In the lab, Ta2O5 (Pmmm) shows a volume of 12.73 Å³/atom (diffraction). According to HSE06, Ta2O5 (Cmmm) has a volume of 13.7 Å³/atom.
According to Stillinger-Weber (force field), Hg₂ZnSTe₂ (I-4m2) has a shear modulus (Hill average) of 17.27 GPa, a Young's modulus (Hill average) of 46.54 GPa, an elastic constant C11 of 72.32 GPa, an elastic constant C12 of 35.62 GPa, an elastic constant C13 of 42.99 GPa and an elastic constant C33 of 71.05 GPa.
According to PET-OMat-S (machine-learned potential), HfWO₄ (P4/nmm) has a lowest optical phonon at the zone centre (negative if imaginary) of 87.44 cm⁻¹.
At the r²SCAN level, Mn₂Ir₃Ge (P-3m1) (at p = 6 GPa) shows a density of states within about 0.2 eV of the Fermi level of 0.291 states/eV per atom, a shear modulus (Hill average) of 110.6 GPa, a Young's modulus (Hill average) of 292.1 GPa, an elastic constant C11 of 439.6 GPa, an elastic constant C12 of 208.3 GPa and an elastic constant C13 of 170.4 GPa.
At the GGA-PBEsol level, SrHfFe4Ge4 (C2/m) shows a density of states within about 0.2 eV of the Fermi level of 0.649 states/eV per atom, a spin polarisation near the Fermi level of -1.87 % and a largest spin moment on one atom of 1.894 μB.
Measurements on LuTaO4 (phase not stated) find a density of 9.75 g/cm³. At the r²SCAN level, LuTaO₄ (Cmc2₁) shows a lattice constant a of 3.819 Å, a lattice constant b of 15.31 Å, a lattice constant c of 5.360 Å, a density of 8.900 g/cm³ and a mean distance to the nearest neighbour of 1.994 Å.
According to HSE06, Mn₄Co₂PdNi (Amm2) (remark: doubtful: the cells may differ in a second way, such as a distortion that only some of them made, so their differences needn't come from the stated change) has a magnetic moment of 2.37 μB/atom.
According to rVV10, NbW₃Se₇Te (P3m1) has a volume of 22.3 Å³/atom.